Computed values

NaCuFeF$_{6}$ (space group P321, no. 150); PBE+U; largest spin moment on one atom 4.410 μB
Mo3ReS5Se3 (space group P3m1, trigonal), +1.6% biaxial strain in the (0001) plane; LAK; largest spin moment on one atom 1.005 μB
alpha-FeSO$_{4}$, uniaxial [100] strain of +2.4%; PBE+U; largest spin moment on one atom 3.616 μB; vs lab value: unstrained FeSO4 (orthorhombic, Cmcm): ordered moment 4.1 μB (for Fe, 4.2 K)
elpasolite Rb$_{2}$NaCrF$_{6}$; PBE+U; largest spin moment on one atom 2.910 μB
LaCr4Fe5Ge4 (space group I4/mcm); GGA-PBE; largest spin moment on one atom 1.870 μB
Bi2FeAlO6 (space group R3), +3% uniaxial strain along [0001]; SCAN; largest spin moment on one atom 4.059 μB
V$_{9}$CrFe$_{2}$Ga$_{4}$ (space group Pm, no. 6); GGA-PBE; largest spin moment on one atom 0.000 μB
YCo$_{3}$Ga$_{2}$ (space group P6/mmm, no. 191); GGA-PBE; largest spin moment on one atom 0.840 μB
TiVO$_{4}$ (space group Pmn2$_{1}$, no. 31), shear strain of +2.25% between the [001] and [100] directions; GGA-PBEsol; largest spin moment on one atom 0.627 μB; energy relative to the unstrained cell 1.254 meV/atom; shear stress 1.103 GPa
TiBiSc2O6 (space group R32); GGA-PBE; largest spin moment on one atom 0.365 μB
CuAlCr4S8 (space group F-43m), at 4 GPa; SCAN; largest spin moment on one atom 2.924 μB; vs lab value: CuAlCr4S8 (F-43m) at ambient pressure: ordered moment 2.2 μB (for Cr, 2 K, powder neutron diffraction)
MnPS$_{3}$ (space group C2/m, no. 12), under biaxial strain of +2.4% in the (001) plane, other dimensions fixed; rev-vdW-DF2; largest spin moment on one atom 4.202 μB; energy relative to the unstrained cell 8.801 meV/atom; mean in-plane stress, positive in tension 2.958 GPa; vs lab value: unstrained MnPS3 (monoclinic layered, antiferromagnetic, C2/m): ordered moment 4.43 μB (for Mn, neutron powder diffraction)